- Be2 Mn1 in P6_3/mmc, V_Be^{0} center (site 1 of 2), 36-atom cell: vdW-DF-cx N(E) within ~0.4 eV of E_F 0.629 states/eV per atom
- ordered CdS0.4Se0.4Te0.2 in I-4m2, V_Cd^{0} center (next to 4 S), 30-atom cell, from the pure elements: DFT-PBEsol formation enthalpy 3.72 eV
- TaSTe in F-43m: DFT (LDA) calculated energy band gap 0.00 eV
- GeO2 in R32: rigid-ion Morse (force field) cell volume per atom 20.3 Å³ per atom [observed: GeO2 (P42/mnm): volume = 9.26 Å³/atom (diffraction)]
- beta-LiAsSe2, (0 1 0) surface plane, 5.4 Å film: DFT-PBEsol electron affinity χ 4.41 eV
- Ag4TiS4 in I-42m: DFT-PBEsol calculated energy band gap 1.22 eV
- zircon ThGeO4: DFT-PBEsol formation energy from the elements -2.84 eV atom⁻¹
- ordered ZnSe0.5Te0.5 in P3m1: WC K_0 63 GPa
- TiSiO4 in Cmmm, (010) surface, 9.5 Å film: DFT-PBE surface energy σ 1.07 J/m2
- In1 Se1 in R3m, sheet, 1 layer: PBE+D3(BJ) directionally averaged hole effective mass (harmonic mean) 3.778 m₀
- BN in F-43m, (110) surface, 16.7 Å film: DFT-PBE valence band maximum below the vacuum level 6.70 eV
- ordered GeS0.5Se0.5 in P2_1/m, sheet, 1 layer: DFT-PBE (remark: doubtful: it includes the strain energy of another functional's geometry) formation energy from the elements -0.22 eV atom⁻¹
- BiSbSTe2 in R3m: MACE-MPA-0+D3(BJ) (machine-learned potential) K_0 39 GPa
- HfSSe in C2/m, sheet, 2 layers: optB88-vdW electron affinity χ 5.27 eV
- ordered Ga0.8Al0.2N in I-4, (1 0 0) surface plane, 10.6 Å film: DFT-PBE valence band maximum below the vacuum level 5.59 eV
- rock-salt TiC in Fm-3m: DFT (r2SCAN) N(E) within ~0.4 eV of E_F 0.132 states/eV per atom
- Nb1 O4 Y1 in P2/c, (0 0 1) surface plane, 10.6 Å film: DFT-PBE average nearest-neighbour interatomic distance 1.952 angstrom, film thickness (nucleus to nucleus) 10.05 angstrom, minimum nearest-neighbour distance 1.837 angstrom
- Sc2Sb2Se4TeS, sheet: DFT (LDA) (remark: doubtful: it includes the strain energy of another functional's geometry) alloy formation energy referenced to the corresponding ScSbSe2Te and ScSbSe2S sheets -3.148 meV/atom
- Co2 Fe3 Ni1 in P4/mmm: DFT-PBEsol N(E) within ~0.2 eV of E_F 1.037 states/eV per atom, degree of spin polarisation around E_F -72.64 %, maximum site-projected spin moment 2.728 Bohr magnetons
- O2 Ti1, (100) film, about 12 Å thick: DFT-PBEsol calculated energy band gap 1.72 eV
- As1 Cd1 Pd5 in P4/mmm, Si_As center, 1 in 4: DFT-PBE energy of substitution -0.61 eV
- C2 Nb1 Si1 in P6_3mc: DFT (LDA) (remark: doubtful: it includes the strain energy of another functional's geometry) formation energy from the elements 0.13 eV atom⁻¹
- InGaSb2 in P3m1, (11-20) surface, 6.7 Å film: HSEsol electron affinity χ 4.35 eV
- Nb1 O4 Ti1 in Cmmm, (0 1 0) surface plane, 13.4 Å film: DFT (LDA) surface energy σ 0.78 J/m2
- Mg2 Sn1 in P-62m, V_Mg^{0} center (next to 6 Mg and 6 Sn), 36-atom cell: DFT (r2SCAN) N(E) within ~0.4 eV of E_F 0.409 states/eV per atom
- PtPd2Hg in C2/m, (010) surface, 5.8 Å film: vdW-DF-C09 N(E) within ~0.2 eV of E_F 1.239 states/eV per atom
- rhombohedral MoS2, sheet, 3 layers: DFT (LDA) (remark: doubtful) valence band maximum below the vacuum level 5.39 eV [observed: MoS2 (2H monolayer, P63/mmc): ionisation energy = 6.02 eV (monolayer, UPS)]
- khatyrkite (Al2Cu), Zn_Al center, 1 in 16: DFT-PBE unit cell dimension a 6.066 angstrom, length of lattice vector c 4.863 angstrom, average bond length at the dopant site (15 nearest neighbors) 2.945 angstrom, relative change in mean atomic volume -0.072 %
- Hf1 Si2 in Fddd, (1 0 0) surface plane, 6.3 Å film: DFT-PBEsol N(E) within ~0.2 eV of E_F 0.560 states/eV per atom
- Li1 N3 Si2 in Cmc2_1, (1 1 0) surface plane, 4.6 Å film: PET-OMat-S (machine-learned potential) surface energy σ 1.61 J/m2
- Fe1 Se1, As_Se center in a sheet, 5.56% As: DFT (r2SCAN) (remark: doubtful) N(E) within ~0.4 eV of E_F 0.738 states/eV per atom
- α-Ca: PBE+D3(BJ) N(E) within ~0.2 eV of E_F 1.243 states/eV per atom